PBEsol run on GaAl5N5P in P3m1, +2% biaxial strain in the (0001) plane finished: volume per atom = 12.1 Å³/atom
r²SCAN+D3(BJ) run on AtCl3 in Cmc21, +3.6% shear strain between [100] and [001] finished: minimum optical phonon frequency ω_min at the Γ point (imaginary modes negative) = 27.60 cm⁻¹
SevenNet-0 (machine-learned potential) run on Sc2H2O2SeS in Pm finished: volume per atom = 15.9 Å³/atom
r²SCAN-L run on L12 PdCu3 in Pm-3m, at 1.5 GPa finished: volume per atom = 12.6 Å³/atom [measured: PdCu3 (Pm-3m) at ambient pressure: volume = 12.56 Å³/atom (diffraction)]
HSE06 run on W2NiAl3 in R-3m, on the lattice of Ta2NiAl3 (remark: doubtful) finished: minimum optical phonon frequency ω_min at the Γ point (imaginary modes negative) = 104.9 cm⁻¹
HSE06 run on BaZrN2 in P4/nmm finished: theoretical minimum direct energy gap = 2.075 eV [measured: smallest direct gap = 1.99 eV (298 K, diffuse reflectance)]
r2SCAN run on SrSnS2 in P4/mmm finished: theoretical minimum direct energy gap = 0.156 eV
r2SCAN run on VFe2 in Immm (remark: doubtful) finished: formation enthalpy = -0.13 eV/atom
PBEsol run on Ba2HfMnO6 in Fm-3m (remark: not the ground state) finished: bulk modulus = 177 GPa
PBEsol+SOC run on Er2ScInO in P4/mmm finished: theoretical band-gap energy = 0.00 eV
PBEsol run on Sr2PtSe in R-3m (remark: without LO-TO splitting) finished: ω_max(Γ) = 164 cm⁻¹
r2SCAN run on BaAgZn2Ga in Imm2, at 1 GPa finished: theoretical band-gap energy = 0.00 eV